tetragonal Tl₄PbTe₃ in I4/mcm (r2SCAN+rVV10 optimized structure) was studied in QSGW with the vertex, where its calculated energy band gap equals 0.80 eV. Experiment gives Tl4PbTe3 (I4/mcm) a band gap of 0.19 eV (tetragonal, single crystal, ellipsometry / UV-vis diffuse reflectance).

cotunnite (PbCl₂) was studied in HSE06, corrected for spin-orbit coupling, where its calculated energy band gap equals 4.16 eV. Experimentally, PbCl2 (Pnma) has a band gap of 4.86 eV (orthorhombic, 5 K, from n=1 and n=2 excitons, assumed hydrogenic, exciton series).